Computed values

| formula | symmetry | theory | remark | result | experiment |
|---|---|---|---|---|---|
| 2H-MoSeS | P63mc | rev-vdW-DF2 | - | density 5.99 g/cm³ | - |
| Na5F7 | R-3m | LDA | - | volume 12.0 Å³/atom | - |
| laitakarite (Bi₄Se₃) | - | r2SCAN | - | net moment 0.00 μB/atom | - |
| Na3BN2 | P42/mnm | r2SCAN | - | static permittivity 11.7 | - |
| Ge₂TeI₂ | R3m, #160 | r2SCAN | - | electronic permittivity 11.49 | - |
| β-copper gallium oxide | - | r2SCAN | - | density-of-states mass of the electrons 0.88 mₑ; electron mass in the lightest direction 0.44 mₑ; electron mass in the heaviest direction 1.21 mₑ; electrons' distance to the next band at their edge 3.55 eV; density-of-states mass of the holes 19.51 mₑ; hole mass in the lightest direction 11.39 mₑ | - |
| β-copper iodide | P3̄m1, #164 | r²SCAN+rVV10 | without LO-TO splitting | top optical phonon 169 cm-1 | CuI (zinc blende (gamma), F-43m): highest zone-centre phonon 133.3 cm⁻¹ (single crystal, 10 K, first-order Raman scattering) |
| LuAlC | Cmcm, #63 | r2SCAN | - | phonon-limited resistivity at 300 K along the best direction in r2SCAN 12.38 μΩ cm; ratio of the highest to the lowest resistivity by direction in r2SCAN 2.24; phonon-limited resistivity at 77 K by Ziman's formula in r2SCAN 1.72 μΩ cm; rise of the phonon-limited resistivity with temperature at 300 K in r2SCAN 0.46 % per K; Drude lifetime of the electrons at 300 K in r2SCAN 31.1 fs; plasma energy in r2SCAN 2.90 eV | - |
| Li₂PbGeS₄ | P4₁22, #91 | r2SCAN | without LO-TO splitting | top optical phonon 321 cm-1 | - |
| PtGa | P213 | r2SCAN | - | share of sunlight that a flat surface absorbs 46 %; plasmonic quality −ε1/ε2 at 633 nm 0.00; reflectance at 633 nm 46 %; transmittance of daylight through a film 10 nm thick 19 %; contrast of the reflectance between polarisations at 633 nm 0 points; mean ε2 of the transitions between bands from 800 to 2500 nm 26.1 | - |
| Li₆BeAlSi | P6̄m2, #187 | r2SCAN | - | density 1.36 g/cm³; energy above competing phases 111 meV/atom; cohesive energy 2.47 eV/atom; states at Fermi level 0.20 per eV per atom | - |
| Ba₃SbCl₃ | Pm3̄m, #221 | a fit to the RPA's screening (on r²SCAN's bands) | - | inverse range of the screening 1.09 Å⁻¹ | - |